LiGeSeS (P1) by HSE → calculated direct gap E_g^dir 2.36 eV, calculated E_g^SOC 2.35 eV
Li2Te2O5 (P21) by HSE → calculated direct gap E_g^dir 3.40 eV
BaRb2O2 (P-3m1) by HSE → calculated direct gap E_g^dir 2.17 eV, calculated E_g^SOC 1.79 eV
Cd3SbI3 (Cmc21) by HSE → calculated direct gap E_g^dir 1.98 eV
Ti6Al6Mg11O32 (C2/m) by HSE → calculated direct gap E_g^dir 5.12 eV, volumetric mass density 3.59 g/cm³, energy relative to competing phases 34 meV atom⁻¹
alpha-PbO2-type tin dioxide by HSE → calculated direct gap E_g^dir 3.13 eV [expt.: SnO2 (Pbcn): band gap 3.74 eV (film, optical transmission)]
HfP2S7 (P6222) by HSE → calculated direct gap E_g^dir 2.72 eV, calculated E_g^SOC 2.72 eV, volumetric mass density 1.10 g/cm³, energy relative to competing phases 12 meV atom⁻¹
Sr9Y2Bi2Se9 (C2/m), no spin by r²SCAN → calculated direct gap E_g^dir 1.35 eV
Sc2ZnSe4 spinel by HSE → calculated direct gap E_g^dir 1.01 eV, calculated E_g^SOC 0.85 eV [expt.: band gap 1.35 eV (powder, diffuse reflectance), band gap 1.33 eV (powder, band-to-band photoluminescence peak)]
InHoBa2Te5 (Cmc21) by HSE (remark: 4f levels left out) → calculated direct gap E_g^dir 1.41 eV, calculated E_g^SOC 1.18 eV
BeZnO2 (P41212) by HSE → calculated direct gap E_g^dir 4.59 eV, volumetric mass density 4.74 g/cm³, energy relative to competing phases 61 meV atom⁻¹
w-boron nitride (P63mc) by HSE → calculated direct gap E_g^dir 9.96 eV [expt.: BN (hexagonal (layered), P63/mmc): smallest direct gap 6.42 eV (film, 300 K, photocurrent excitation spectroscopy)]
W2HgS4 (P-3m1) by HSE → calculated direct gap E_g^dir 0.27 eV
Mg2GaSbO6 (R3) by HSE → calculated direct gap E_g^dir 4.66 eV, calculated E_g^SOC 4.52 eV
Hg2ScIn3Sn2S12 (Imm2) by HSE → calculated direct gap E_g^dir 1.93 eV
Al17P18H3 (Cm) by HSE → calculated direct gap E_g^dir 2.27 eV